First-principles data

We ran HSE06 hybrid DFT on SrPbCu₂Sb₂ (space group P-3m1, trigonal) and found that its volume is 26 Å³ per atom.

We ran r2SCAN meta-GGA on In₂Te (space group Cmcm, orthorhombic) (+1% biaxial strain in the (100) plane) and found that its volume is 31 Å³ per atom.

When WAs₂ (space group C2/m, monoclinic) is calculated with OFR2, the volume is 17 Å³ per atom.

When CaScS2 (space group P4/mmm) is calculated with PET-MAD-S 1.6 (machine-learned potential), the volume is 20 Å³ per atom.

When La₂Ni₃Ga (space group P-6m2, hexagonal) is calculated with DFT-LDA, the volume is 19 Å³ per atom.

We ran optPBE-vdW on Cs2ScInBr6 (space group R-3) and found that its volume is 39 Å³ per atom.

We ran HSE06 hybrid DFT on gamma-TiCu and found that its volume is 14 Å³ per atom. Experimentally, it has a volume of 14.22 Å³/atom (diffraction).

We ran PBE0-1/3 on Cd5S2Te3 (space group Imm2) and found that its volume is 31 Å³ per atom.